PBEsol+D3(BJ) run on Si2Se3S in C2 finished: formation energy = -0.5 eV per atom
PBEsol+SOC run on FeScO3 in Amm2 (remark: not the ground state) finished: net magnetization = 0.8 μB/atom
hybrid DFT (HSE06) run on LaYCN2O2 in P3m1, at 15 GPa finished: calculated electronic band gap = 5.2 eV
HISS run on CsCuF5 in Immm finished: lowest zone-centre optic mode frequency (negative when imaginary) = 45.53 cm^-1
PET-OMAD-S (machine-learned potential) run on SnCd3SeTe3 in P4/mmm finished: c44 = 16.73 GPa, Poisson's ratio (Voigt–Reuss–Hill average) = 0.305, isotropic aggregate VP = 3.417 km/s, polycrystalline transverse sound velocity = 1.810 km/s, Debye temperature ΘD from the average sound velocity = 201.2 K
AM05 run on Ni2LaBaSb2 in P-3m1 finished: formation energy = -0.7 eV per atom
optB86b-vdW run on NiPtCoMn in Pmmm, +0.75% biaxial strain in the (001) plane finished: cell volume per atom = 12 Å^3/atom
DFT (r2SCAN) run on In2RbK3Sb2 in Pm finished: cell volume per atom = 38 Å^3/atom
DFT (r2SCAN) run on MnAuCsTe2 in Cmme, on the lattice of CsAuHgTe2 (remark: without LO-TO splitting) finished: maximum zone-center phonon frequency (no LO-TO splitting) = 198 cm^-1
rVV10 run on CuAu-ordered copper gallium disulfide finished: lowest zone-centre optic mode frequency (negative when imaginary) = 76.17 cm^-1
DFT (PBEsol) run on Ti3VAl2C2 in P3m1 (remark: without LO-TO splitting) finished: maximum zone-center phonon frequency (no LO-TO splitting) = 677 cm^-1
DFT-LDA run on BaPb2 in P-3m1 finished: calculated electronic band gap = 0.0 eV
MACE-MPA-0 (machine-learned potential) run on PdSc3N in I4/mcm finished: formation energy = -1.1 eV per atom
DFT (r2SCAN) run on BiCaO2Cl in P2_1/m finished: lattice parameter a = 6.432 Å, lattice constant b = 4.106 Å, unit-cell parameter c = 7.759 Å, density = 5.308 g cm⁻³, mean nearest-neighbour distance = 2.296 Å, conventional unit-cell parameter β = 104.9 °; vs expt.: a = 7.731, b = 4.123, c = 6.398 Å (X-ray and neutron powder diffraction, on the paper's own axes)
hybrid DFT (HSE06) run on FrK2TaO4 in I-42m finished: calculated electronic band gap = 5.0 eV
DFT (PBEsol) run on Au4CaP2 in R-3m finished: formation energy = -0.3 eV per atom
DFT (PBEsol) run on MgH2CdO2Cl2 in P3m1 finished: lowest zone-centre optic mode frequency (negative when imaginary) = 31.32 cm^-1
hybrid DFT (HSE06) run on CuAg in R-3m finished: lowest zone-centre optic mode frequency (negative when imaginary) = 96.51 cm^-1
HSE12s run on Ru3TiC2N2 in I4/mmm finished: near-Fermi-level density of states (DOS, window half-width ≈ 0.2 eV) = 0.536 states/eV per atom
PBE0-1/3 run on CdYCsCl6 in P312 finished: lowest zone-centre optic mode frequency (negative when imaginary) = 41.58 cm^-1
hybrid DFT (HSE06) run on BiZn2SbO6 in R-3 finished: formation energy = -1.4 eV per atom
MACE-MPA-0 (machine-learned potential) run on Na2LiPO4 in I-42m finished: cell volume per atom = 13 Å^3/atom
DFT (PBEsol) run on 10H-silicon carbide in P3m1, at 4 GPa finished: lowest zone-centre optic mode frequency (negative when imaginary) = 89.78 cm^-1, direction-averaged optical dielectric constant = 7.144, long-wavelength refractive index n∞ averaged over polarisation directions = 2.673, optical anisotropy Δn (ne − no) = 0.052; vs expt.: SiC (moissanite, P63mc) at ambient pressure: size of the birefringence 0.043 (synthetic); SiC (phase not stated) at ambient pressure: refractive index 2.62 (at 690 nm, 298 K); SiC (α) at ambient pressure: electronic permittivity 6.7 (from n squared)
hybrid DFT (HSE06) run on AlGa5P2As4 in R3 finished: calculated Eg^dir = 1.640 eV
DFT (PBEsol) run on Pb3Mg2S5 in R-3m, +1% uniaxial strain along [1-100] finished: cell volume per atom = 22 Å^3/atom
HSE06+D3 run on Br (bromine) in R-3m finished: lowest zone-centre optic mode frequency (negative when imaginary) = 14.82 cm^-1
DFT (r2SCAN) run on Cu2STe in P-4m2, +1.6% biaxial strain in the (100) plane finished: near-Fermi-level density of states (DOS, window half-width ≈ 0.2 eV) = 0.633 states/eV per atom, average Fermi velocity = 4.637 10⁵ m/s, direction-averaged ωp = 4.667 eV, product of resistivity and electron mean free path, averaged over directions = 12.94 10⁻¹⁶ Ω m², strain energy per atom = 3.371 meV/atom, direction-averaged in-plane stress σip (positive for tension) = 1.443 GPa
DFT-LDA run on CdAg2GeCl6 in R3, on the lattice of Ag2PbGeCl6 finished: calculated Eg^dir = 2.250 eV
PET-MAD-S 1.6 (machine-learned potential) run on BaAuSn in P63/mmc finished: c44 = 23.53 GPa, Poisson's ratio (Voigt–Reuss–Hill average) = 0.276, isotropic aggregate VP = 3.050 km/s, polycrystalline transverse sound velocity = 1.696 km/s, Debye temperature ΘD from the average sound velocity = 177.8 K
evGW0@PBEsol run on In2Sc3YN6 in P3m1 finished: calculated electronic band gap = 1.6 eV
DFT (r2SCAN) run on CoMg4 in I4/m finished: lowest zone-centre optic mode frequency (negative when imaginary) = 163.4 cm^-1
SevenNet-0 (machine-learned potential) run on CoAsTe in Pmn21 (remark: without LO-TO splitting) finished: maximum zone-center phonon frequency (no LO-TO splitting) = 228 cm^-1